Computed values

Calculations on Cd2HgZnS4 [No. 156] with PBE yield a V/N of 24.8 Å³/atom. Calculations on LiCuSi [No. 189] with PBE yield a V/N of 14.1 Å³/atom. Calculations on Mg2CdZnS4 [No. 6] (+2.25% biaxial strain in the (010) plane) with PET-OMAD-S (machine-learned potential) yield a V/N of 22.8 Å³/atom. With PBEsol, we obtain for In5Ga2Sb7 [No. 160] a V/N of 32.9 Å³/atom. With PET-MAD-S 1.6 (machine-learned potential), we obtain for Cs2HgBiF6 [No. 225] (at 3 GPa) a V/N of 20.8 Å³/atom. With PBE+U, we obtain for pyrochlore In2Mn2O7 a V/N of 10.9 Å³/atom. With MACE-MPA-0 (machine-learned potential), we obtain for SnO2 [No. 180] a V/N of 23.0 Å³/atom. Experiment gives SnO2 (P42/mnm) a volume of 11.97 Å³/atom (diffraction). Calculations on Ge2CO2 [I-4m2] with LDA+U yield a V/N of 11.4 Å³/atom. With PBE, we obtain for Mg6AlSn [No. 187] a V/N of 21.9 Å³/atom. Calculations on Co2Si [No. 225] with SevenNet-l3i5 (machine-learned potential) yield a V/N of 12.1 Å³/atom. Measurements on Co2Si (Pnma) find a volume of 10.89 Å³/atom (diffraction). With PBE, we obtain for wurtzite InP [P63mc] a V/N of 26.4 Å³/atom. Measurements on InP (F-43m) find a volume of 25.27 Å³/atom (diffraction). With r2SCAN, we obtain for Ni6BSi2 [P-62m] a V/N of 10.0 Å³/atom. Experiment gives it a volume of 10.38 Å³/atom (diffraction). With PBEsol, we obtain for HfVWC2 [R3m] a V/N of 11.8 Å³/atom. With PET-OMAD-S (machine-learned potential), we obtain for Ge8Se3Te5 [No. 8] (+1.5% biaxial strain in the (001) plane) a V/N of 25.0 Å³/atom. Calculations on TaTe2 [No. 194] with PBE+D3(BJ) yield a V/N of 25.0 Å³/atom. Experiment gives TaTe2 (C2/m) a volume of 26.32 Å³/atom (diffraction). With PBEsol, we obtain for Cd4SSeTe2 [Pm] (-1.2% biaxial strain in the (001) plane) a V/N of 29.9 Å³/atom. Calculations on Pb2SSe [No. 166] with PET-OMAD-S (machine-learned potential) yield a V/N of 27.1 Å³/atom. Calculations on Mg3ZnO4 [No. 156] (+3% biaxial strain in the (11-20) plane) with rigid-ion Morse (force field) yield a V/N of 12.3 Å³/atom. Calculations on NbHf3O8 [No. 10] (+2% uniaxial strain along [010]) with PBE yield a V/N of 12.6 Å³/atom. With MACE-MPA-0 (machine-learned potential), we obtain for HfSi3C2Ge2 [No. 156] (at 16 GPa) a V/N of 13.6 Å³/atom. With PBEsol, we obtain for Cd5HgSe6 [Cm] (+1.2% uniaxial strain along [100]) a V/N of 28.5 Å³/atom. Calculations on K3P [No. 194] with PET-OMat-S (machine-learned potential) yield a V/N of 36.3 Å³/atom. Calculations on MgCuBi [No. 129] with PBE+D4 (remark: doubtful: the cell isn't fully relaxed) yield a V/N of 21.4 Å³/atom. Calculations on KNaCr2Se4 [No. 12] (spins ferromagnetic) with vdW-DF-cx yield a V/N of 22.0 Å³/atom.